Computed values

When cubic zirconium nitride is calculated with PBE, the transverse sound velocity v_t of the polycrystalline aggregate is 4.523 km/s and the Debye temperature from elastic wave velocities is 650.9 K. When ZrN (Fm-3m) is measured, the Debye temperature is 515 K (B1, calorimetric, computed per mole of metal atoms, not per mole of all atoms, low-temperature specific heat). We ran LDA on α-tin monoxide ((001) in-plane biaxial strain of -2.25%) and found that its near-Fermi-level density of states (DOS, window half-width ≈ 0.2 eV) is 0.059 states/eV per atom, its total energy per atom referenced to zero strain is 10.11 meV atom⁻¹ and its average in-plane normal stress (+ tensile, − compressive) is -4.279 GPa. When a 2D slab of GeBi2Te4 is calculated with r2SCAN, the conduction-band effective mass is 0.12 mₑ. We ran PET-OMat-S (machine-learned potential) on In7AlP3Sb5 (P3m1) and found that its elastic stiffness coefficient c44 is 16.82 GPa. When Hf6ZrN7 (C2/m) is calculated with PBE, the average volume per atom is 12 A^3/atom. When Se (P3121) is calculated with LDA, the average volume per atom is 23 A^3/atom. When it is measured, the volume is 27.10 Å³/atom (diffraction). When HfZrSnO6 (P3m1) is calculated with PBEsol, the average volume per atom is 11 A^3/atom. When Li4AgF5 (I4/mmm) is calculated with PET-MAD-S 1.6 (machine-learned potential), the average volume per atom is 11 A^3/atom.